DFT results

As measured, EuS (Fm-3m) has a Curie temperature of 16.6 K (bulk). Within UppASD, rock-salt EuS (Fm-3m, cubic) (low: 30, high: 60, field: 5) is found to have a mean entropy change from 30 to 60 K in 5 T of 7.5 J/(kg K), a largest entropy change in 5 T of 39.1 J/(kg K) and a Curie temperature by Monte Carlo of 11 K.
α-LiFePO4 (element: Li) was studied in r2SCAN meta-GGA, where its mean binding energy of the Li equals 2.89 eV per atom, its mean voltage for removing all the Li equals 2.89 V and its swelling with the Li, against the emptied crystal equals 4.5 %.
In the lab, GaSb (F-43m) shows a density of 5.6137 g/cm³ (single crystal, 298 K) and a cohesive energy of 580 kJ/mol (zinc blende). Within r2SCAN+rVV10, zinc-blende GaSb (F-43m) is found to have a density of 5.59 g/cm³, an energy above competing phases of -206 meV/atom and a cohesive energy of 3.12 eV/atom.
Within DFT (PBEsol), EuO (Fm-3m, cubic) (valence: 2) is found to have a repulsion U of the 4f shell by constrained occupation of 6.50 eV.
As measured, AlN (F-43m) has a band gap of 5.34 eV (zincblende). cubic AlN (F-43m, cubic) (start: r²SCAN) was studied in GW (G0W0 from r2SCAN), where its calculated band gap equals 5.36 eV.
In3GaP4 (P-43m, cubic) (gap: name G₀W₀ from r²SCAN gap 1.637 direct_gap 1.637, wavelength: 589) was studied in r2SCAN meta-GGA, where its absorption coefficient at 589 nm equals 4.01 per μm and its calculated Kane energy of the transition across the least direct gap equals 12.88 eV.
Within r2SCAN meta-GGA, rhombohedral CsGeCl3 (R3m) is found to have a volume of 32.4 Å³/atom.
ZnO (thickness: 300, lifetime: 1) was studied in a device simulation on DFT inputs, where its responsivity at 222 nm equals 157 mA/W, its current in sunlight, as log10 of nA/cm² equals 2.8, its external quantum efficiency at 222 nm equals 88 % and its longest wavelength at which the response is half its peak equals 304 nm.
Within r2SCAN meta-GGA, MgZn2O3 (Imm2, orthorhombic) is found to have a density of 4.76 g/cm³, an energy above competing phases of 47 meV/atom and a cohesive energy of 4.23 eV/atom.
RbNa2Bi (Fm-3m, cubic) was studied in G0W0 from HSE06, with HSE06's spin-orbit coupling, where its inversion energy by G0W0 with spin-orbit coupling (negative if inverted) equals 0.31 eV and its calculated gap at the same point by G0W0 without spin-orbit coupling equals 0.92 eV.
white tin (Sn) was studied in linear response in LDA, where its largest Stoner factor equals 0.22.
POCl2F (P21/c) was studied in r2SCAN+rVV10, where its net moment equals 0.00 μB/atom.
In experiments on BaTiO3 (P4mm), the volume is 12.86 Å³/atom (diffraction). Within r2SCAN meta-GGA, tetragonal BaTiO3 (P4mm, tetragonal) is found to have a volume of 13.0 Å³/atom.
rhombohedral La2NiMnO6 (R-3) was studied in r2SCAN meta-GGA, where its energy of formation equals -2.84 eV/atom.
Within r2SCAN+U, Eu2MgH6 (P-3m1, trigonal) (U: 5.8) is found to have a volume in r2SCAN+U of 11.66 Å³ per atom, a coupling of the nearest spins in r2SCAN+U (positive if ferromagnetic) of 3.02 meV, a sum of one spin's couplings in r2SCAN+U of 16.9 meV and a Curie-Weiss temperature in r2SCAN+U of 84 K.
perovskite NaMoO3 (thickness: 50) was studied in FDTD, where its share of daylight passed equals 70.6 %, its share of sunlight's power passed equals 46.4 % and its selectivity equals 1.52.